fcc Ir [Fm-3m] | optB86b-vdW | elastic stiffness coefficient c33 610 GPa | elastic stiffness coefficient c44 267 GPa | elastic stiffness coefficient c66 267 GPa [experiment: C44 256 GPa (fcc, 298 K)]
titanium(III) oxide chloride [Pmmn, orthorhombic] | vdW-DF-cx | elastic stiffness coefficient c33 18.6 GPa | elastic stiffness coefficient c44 11.9 GPa | elastic stiffness coefficient c66 44.5 GPa
cubic diamond (carbon) | DFT (LDA) | elastic stiffness coefficient c33 1105 GPa | elastic stiffness coefficient c44 594 GPa | elastic stiffness coefficient c66 594 GPa [experiment: C44 577.4 GPa (diamond, single crystal, Brillouin scattering)]
CsCl-type caesium bromide [Pm-3m, cubic] | optB86b-vdW | elastic stiffness coefficient c33 32.3 GPa | elastic stiffness coefficient c44 10.1 GPa | elastic stiffness coefficient c66 10.1 GPa [experiment: C44 7.5 GPa (single crystal, 293 K, ultrasonic)]
sillenite Bi12TiO20 | r2SCAN+rVV10 | elastic stiffness coefficient c33 139 GPa | elastic stiffness coefficient c44 27.1 GPa | elastic stiffness coefficient c66 27.1 GPa [experiment: C44 25 GPa (295 K, piezoelectric resonance)]
spinel MnV2O4 | vdW-DF3-opt2 | elastic stiffness coefficient c33 229 GPa | elastic stiffness coefficient c44 43.0 GPa | elastic stiffness coefficient c66 43.0 GPa
Bi2Ge3O9 [P6_3/m, hexagonal] | BEEF-vdW | elastic stiffness coefficient c33 59.8 GPa | elastic stiffness coefficient c44 24.5 GPa | elastic stiffness coefficient c66 37.9 GPa
hexagonal close-packed osmium | rVV10 | elastic stiffness coefficient c33 777 GPa | elastic stiffness coefficient c44 241 GPa | elastic stiffness coefficient c66 243 GPa [experiment: C33 819.9 GPa (single crystal, 300 K), C44 259.2 GPa (single crystal, 300 K), C66 268 GPa (single crystal)]